Simulation summary

SnCdO2 (space group P4mm) was studied in rVV10, where its density equals 6.079 g/cm³, its mean distance to the nearest neighbour equals 2.254 Å, its lattice constant a equals 4.041 Å and its mean distance from the Cd site to its 4 nearest neighbours equals 2.255 Å.
simple cubic Sb (at a pressure of 3 GPa) was studied in GGA-PBEsol, where its density of states within about 0.2 eV of the Fermi level equals 0.473 states/eV per atom and its mean Fermi velocity equals 16.08 10⁵ m/s.
Within DFT-LDA, Ba4BiSb (space group I4mm, No. 107) (-2.4% (001) biaxial strain) is found to have a volume of 38.7 Å³ per atom.
Within GGA-PBE, AuCuI2 (space group P3m1) is found to have a volume of 31.8 Å³ per atom.
Within PBEsol+D3(BJ), CGe (space group P3m1, No. 156) ((0001) biaxial strain, ε∥ = -4.5%, ε⊥ = 0) is found to have a computed band gap of 1.73 eV.
In3N6Sc2Y (space group Cm, No. 8) was studied in GGA-PBEsol, where its formation energy equals -0.92 eV per atom.
InLiO (space group P4/mmm, No. 123) (+4.5% (110) biaxial strain) was studied in PET-OMAD-S (machine-learned potential), where its energy relative to the unstrained cell equals 20.96 meV/atom and its mean in-plane stress, positive in tension equals 5.155 GPa.
Within rVV10, PbZnS2 (space group P63mc) (on the lattice of PbZnSe2) (remark: without LO-TO splitting) is found to have a highest zone-center phonon frequency of 279 cm⁻¹.
Al2As4Ga3Sb (space group R3m, No. 160) was studied in GFN1-xTB (tight binding) (remark: without LO-TO splitting), where its highest zone-center phonon frequency equals 342 cm⁻¹.
Within TPSS, rock-salt TiN (space group Fm-3m) is found to have a density of states within about 0.2 eV of the Fermi level of 0.418 states/eV per atom and a mean Fermi velocity of 7.141 10⁵ m/s.
Within GGA-PBE, CsRbSc2Se4 (space group C2/m, No. 12) (uniaxial strain ε = -0.5% along [001]) (remark: doubtful) is found to have a mean electron effective mass of 0.65 electron masses.
Within PET-OMat-S (machine-learned potential), HfSiSe (space group P4/nmm) (+1% biaxial strain in the (001) plane) is found to have a lowest optical phonon at the zone centre (negative if imaginary) of 90.30 cm⁻¹.
Within PBEsol+U, HfMgO6SrTi (space group F-43m, No. 216) is found to have a volume of 12.5 Å³ per atom.
Within revPBE+D3, I3La (space group P63/m, No. 176) (remark: without LO-TO splitting) is found to have a highest zone-center phonon frequency of 122 cm⁻¹.
O4SiTi (space group C2, No. 5) was studied in GGA-PBE (remark: doubtful), where its mean distance from the Ti site to its 4 nearest neighbours equals 1.813 Å.
TiRu2Ir (space group P4/mmm) was studied in r2SCAN meta-GGA, where its density of states within about 0.2 eV of the Fermi level equals 1.004 states/eV per atom and its mean Fermi velocity equals 3.711 10⁵ m/s.
Within GGA-PBEsol, Cs2Pb2ClBr5 (space group Fmm2) (-1.6% biaxial strain in the (010) plane) is found to have a hole mass (harmonic mean over directions) of 0.227 m_e, an energy relative to the unstrained cell of 2.488 meV/atom and a mean in-plane stress, positive in tension of -0.666 GPa.
Ba2HfO6Zr (space group P4/mmm, No. 123) was studied in HSE06@PBE, where its computed band gap equals 5.17 eV.
Experimentally, Fe0.5Pd0.5 (alloy, Fm-3m) has a saturation moment per atom of 1.586 μB. Within WC, FePd (space group Pm-3m, No. 221) (remark: not the ground state) is found to have a net magnetic moment of 1.69 μB per atom.
Within DFT-LDA, CGeSiSn (space group P3m1, No. 156) is found to have a formation energy of 0.23 eV per atom.
NiCo2Ge2 (space group P3m1) was studied in MACE-MPA-0 (machine-learned potential), where its formation energy equals -0.16 eV per atom.
In the lab, LaSb (Fm-3m) shows a volume of 34.17 Å³/atom (diffraction). Within GGA-PBEsol, rock-salt LaSb (space group Fm-3m) is found to have a volume of 33.6 Å³ per atom.
Sr2NbSnO6 (space group C2/m) was studied in SevenNet-l3i5 (machine-learned potential), where its shear modulus (Hill average) equals 53.87 GPa and its Young's modulus (Hill average) equals 140.7 GPa.
Within PET-OMat-S (machine-learned potential), F6NiTi (space group Fm-3m, No. 225) (at the lattice parameters of NiZrF6) is found to have a lowest optical phonon at the zone centre (negative if imaginary) of 90.58 cm⁻¹.
Within WC, rhombohedral Al4C3 (space group R-3m) (+3% biaxial strain in the (0001) plane) is found to have an energy relative to the unstrained cell of 26.07 meV/atom and a mean in-plane stress, positive in tension of 11.19 GPa.
A two-dimensional crystal of GaIn3SSe3 (both in-plane lattice constants changed by -2.4%) was studied in DFT-LDA, where its hole mass (harmonic mean over directions) equals 0.270 m_e, its energy relative to the unstrained cell equals 10.35 meV/atom and its mean in-plane stress, positive in tension equals -2.198 N/m.
Within PBE+D3(BJ), InAlO3 (space group R32) (+0.5% biaxial strain in the (0001) plane) (remark: doubtful) is found to have a hole mass (harmonic mean over directions) of 1.745 m_e.
NbO6Pb2Sc (space group P4/mmm, No. 123) was studied in r2SCAN meta-GGA, where its formation energy equals -2.52 eV per atom.
In experiments on unstrained Co2Nb (Fd-3m), the volume is 12.95 Å³/atom (diffraction). Within MACE-MPA-0 (machine-learned potential), C36 Laves phase Co2Nb (uniaxial strain ε = +0.8% along [1-100]) is found to have a volume of 12.8 Å³ per atom.
Within r2SCAN meta-GGA, C5Hf8 (space group R-3m, No. 166) (-2% (0001) biaxial strain) is found to have a computed band gap of 0.00 eV.
Hg3S5SeZn3 (space group P3m1, No. 156) (-2% (0001) biaxial strain) was studied in MACE-MPA-0+D3(BJ) (machine-learned potential), where its volume equals 22.5 Å³ per atom.
SnSSe (space group P3m1) (on the lattice of GeSSe) was studied in DFT-LDA, where its elastic constant C33 equals 84.57 GPa, its elastic constant C44 equals 17.41 GPa and its Poisson's ratio (Hill average) equals 0.306.